Computed values

Zr2CSn MAX phase [P63/mmc], (11-20) surface, 8.4 Å film by DFT-PBEsol -> density of states within about 0.2 eV of the Fermi level 0.500 states/eV per atom
MoP2 [Cmc21], (010) surface, 16.7 Å film by DFT-PBEsol -> surface energy 1.58 J/m2
wurtzite CdSe [P63mc], (10-10) surface, 11.2 Å film by DFT (r2SCAN) -> electron affinity 4.33 eV; vs lab value: CdSe (P63mc): electron affinity = 4.95 eV (approximate value)
PtCuSn2 [P-3m1] by DFT-PBEsol -> lattice constant a 4.114 Å, lattice constant c 5.227 Å, density 10.75 g/cm³, mean distance to the nearest neighbour 2.658 Å, shortest distance between two atoms 2.613 Å
cubic Ag2O by DFT (LDA) -> volume 16.6 Å³/atom; vs lab value: volume = 17.98 Å³/atom (diffraction)
wurtzite CdTe [P63mc], (10-10) surface, 16.1 Å film by PW91 -> calculated smallest direct gap 1.093 eV; vs lab value: CdTe (P63mc): band gap = 1.47 eV (film, UV-Vis absorption)
orthorhombic MoNbSe4 [Pmmn] by MACE-MPA-0 (machine-learned potential) (remark: doubtful: it includes the strain energy of another functional's geometry) -> energy of formation -0.72 eV/atom
cubic Co2Ta4N [Fd-3m], neutral Co monovacancy, 28-atom supercell, referenced to the pure elements by DFT-PBE -> defect formation energy 1.45 eV